With HSE06, we obtain for the (110) SnTe₃ surface [P4/nmm, #129] (9.3 Å thick film) a theoretical band gap of 0.00 eV.

In experiments on bulk CuSe2 (Pa-3), the band gap is 0 eV (a metal, no gap). With r2SCAN+rVV10, we obtain for the (0001) surface of CuSe2 [P63/mmc] (9.7 Å film) a theoretical band gap of 0.00 eV.

With HSE06, we obtain for a (110) surface slab of MnCo₂Al (~10 Å thick, outermost Al replaced by Si) a theoretical band gap of 0.00 eV.

With HSE06, we obtain for the (110) ScAgCuIn surface [F4̄3m, #216] (9.2 Å thick film) a theoretical band gap of 0.00 eV.